Task: estimate the r2SCAN meta-GGA result for BaTiO2(O2) in P4bm.
Answer: volume 14.7 Å³ per atom

Q: What does r2SCAN meta-GGA give for CsCl-type LaMg?
A: The volume is 31.4 Å³ per atom.
Measurements on LaMg (Pm-3m) find a volume of 31.17 Å³/atom (diffraction).

Q: What does r2SCAN meta-GGA give for Zr3V2Sn3N in P6_3/mcm?
A: The volume is 18.0 Å³ per atom.

Q: What does r²SCAN+rVV10 give for FrIr2B2 in I4/mmm?
A: The volume is 20.8 Å³ per atom.

Task: estimate the HSE06 hybrid DFT result for Zn2PdO4 in P4_122.
Answer: volume 10.9 Å³ per atom

Task: estimate the r2SCAN meta-GGA result for Cu2BeGeSe4 in I-4.
Answer: volume 20.3 Å³ per atom

Q: What does HSE06 hybrid DFT give for Ag15Ge2P15N32 in I-4?
A: The volume is 11.1 Å³ per atom.

Q: What does r2SCAN meta-GGA give for Ca3Ag4ZnAs4S12 in R3?
A: The volume is 25.4 Å³ per atom.